Calculated properties

r2SCAN+U, scaled to measurement predicts that LiZnVO4 (Cmcm) has a r²SCAN+U emission energy Eem of Mn²⁺ of 1.85 eV. DFT-r2SCAN gives KMgBO3 (P213) a computed energy band gap of 5.1 eV. DFT-PBE predicts that LiIr (P-6m2) has a volume of 14 Å³ per atom. Measurements on it find a volume of 13.36 Å³/atom (diffraction). HSE06 defect energies with PBEsol corrections in mass action gives 4H-SiC grown at T = 1600 °C with anion share 1 and doped with Al to 10^18 cm^-3 a log10 of the hole concentration in cm⁻³ of 17.05 and a supersaturation Δμ of -1.04 eV. VASP (PBEsol with hybrid band edges) predicts that InAs–GaAs alloy (47% GaAs) doped with Zn to 10^20.11 cm⁻³, grown at 900 °C, anion share 0.65 and a hydrogen partial pressure of 10^−1 bar, with a post-growth anneal at 400 °C (remark: in holes, at the solubility limit) has a log10 doping limit (cm⁻³) of 19.95. DFT-r2SCAN predicts that ScCo2B2C (I4/mmm) has a maximum magnetic moment on an individual atom of 0.91 μB, a μ_0M_s of 0.00 T, an absolute value of the spin polarization at EF of 0.0 % and a FM stabilisation energy against the most favourable competing order of -28 meV per magnetic atom. VASP (PBEsol) predicts that AlSb with 33% GaSb, doped with 10^18.5 cm⁻³ Zn, grown at 520 °C with anion share 0.6 has a log10 of the hole concentration in cm⁻³ of 18.50, an acceptor binding energy of 0.0238 eV, a base-10 logarithm of the compensating charge per cubic centimeter of 12.9 and a supersaturation Δμ of -0.592 eV. DFT-PBE gives Lu2AsTe (R-3m) a volumetric mass density of 9.04 g cm⁻³, an E_coh per atom of 4.77 eV atom⁻¹ and a Fermi-level density of states of 0.37 per eV per atom. a learned potential, on a structure that the potential relaxed and DFT didn't predicts that SrAl3 (P63/mmc) has a MLIP-relaxed volume (no DFT relaxation) of 23.64 Å³ per atom, an E_f (MLIP energy and geometry, not DFT-relaxed) of -0.177 eV atom⁻¹ and a MLIP energy above competing phases (MLIP-relaxed structure, no DFT relaxation) of 102 meV atom⁻¹. r2SCAN+rVV10 gives the (201) surface of La2Ni2Cd (P4/mbm) (ISPIN = 1) a work function φ of 2.8 eV. r2SCAN+rVV10 predicts that SrCCl (P-3m1) has a volumetric mass density of 2.12 g cm⁻³ and an E_coh per atom of 4.54 eV atom⁻¹. golden rule with model ε(q) on k·p from HSE with spin-orbit coupling, exact exchange interpolated by composition predicts that AlGaIn2Sb4 at a strain of −2% has a log₁₀ of the direct h-h-e Auger–Meitner coefficient Cp of -29.65 cm⁶/s. r2SCAN+rVV10 gives B6P (boron subphosphide) (R-3m) a magnetization M of 0.0 μB/atom. DFT-PBE gives the (101) surface of SrAgSn (Pnma) a specific surface energy of 0.5 J/m². r2SCAN+rVV10 predicts that Cs3CaSnCl7 (I4mm) has a formation energy from the elements of -2.2 eV atom⁻¹. DFT-r2SCAN gives ThRhGe (Cmcm) a volume of 21 Å³ per atom. DFT-r2SCAN predicts that the (001) surface of Li3Pd2H3 (I4/mmm) has a work function φ of 2.4 eV. DFT-r2SCAN gives CaY2Se4 (Imma) a volumetric mass density of 4.46 g cm⁻³, an energy above the lowest-energy combination of other phases of 15 meV atom⁻¹ and an E_coh per atom of 5.14 eV atom⁻¹. In experiments on CaY2Se4 (Yb3Se4 type), the density is 4.47 g/cm³ (X-ray). HSE06, with the vacuum from r2SCAN+rVV10 gives the (001) surface of TlIF4 (P4/m) (against: CdTe) a HSE06-calculated ionization energy (IE) of 6.33 eV and an electron affinity χ calculated with HSE06 of 2.52 eV. DFT-r2SCAN gives CuScO3 (P63/mmc) a volume of 11 Å³ per atom. DFT-PBEsol predicts that Rb3WO4F (I4/mcm) has an electronic contribution to the dielectric constant of 2.63, a frequency of the softest optical mode at the Brillouin-zone center of -24 cm-1 and a max. Gamma-point phonon frequency (incl. LO/TO splitting) of 929 cm-1. VASP (PBEsol) gives Be-doped GaSb (10^16.5 cm⁻³) grown at 700 °C with an anion share of 0.5 (remark: in holes, at the solubility limit) a log10 doping limit (cm⁻³) of 20.40. r2SCAN+rVV10 gives Li4UO5 (I4/m) a magnetization M of 0.0 μB/atom. DFT-r2SCAN gives PrCo2As2 (I4/mmm) (remark: 4f moments left out; the magnetic order is undecided) a maximum magnetic moment on an individual atom of 0.99 μB, a μ_0M_s of 0.26 T, an absolute value of the spin polarization at EF of 6 % and a FM stabilisation energy against the most favourable competing order of 4 meV per magnetic atom. Our DFT code (PBE) predicts that the (111) facet of Ag at T = 150 °C has a center of the d band of -3.95 eV, a lowest energy of exchange with the subsurface layer of 0.00 eV, an E_ads(CO) of -0.191 eV, a M–CO stretching frequency of atop CO of 214 cm-1 and a Θ_CO of 0.00 ML. DFT-PBE gives the (103) surface of RbPd2P2 (I4/mmm) (remark: perhaps lowered by a distortion) a specific surface energy of 0.4 J/m². DFT-r2SCAN gives V4B8H (Fmm2) (ISPIN = 1) a formation energy from the elements of -0.5 eV atom⁻¹. DFT-r2SCAN predicts that CaPd9As (P4mm) has a formation energy from the elements of -0.3 eV atom⁻¹. DFT-r2SCAN gives ScZrF7 (P21212) a volume of 13 Å³ per atom. r2SCAN+rVV10 gives monoclinic Cu2SiS3 a volume of 17 Å³ per atom. r2SCAN+rVV10 predicts that the (102) surface of LiZn2GaO4 (I-4) has an E_vac − E_VBM (semilocal DFT) of 6.59 eV and an electron affinity Eea calculated with a semilocal XC functional of 4.24 eV. VASP (PBEsol with hybrid band edges) gives a crystal of SnS with sodium doping of 10^18.85 per cm³, thermally annealed at 275 °C following 300 °C growth at anion share 1 under hydrogen at 10^−2.5 bar (remark: hydrogen from H2 or its compound with the anion, whichever gives it the lower chemical potential) a log10 of the hole concentration in cm⁻³ of 18.86, a decimal logarithm of the solubility in atoms per cubic centimetre of 19.70 and a supersaturation Δμ of -0.212 eV.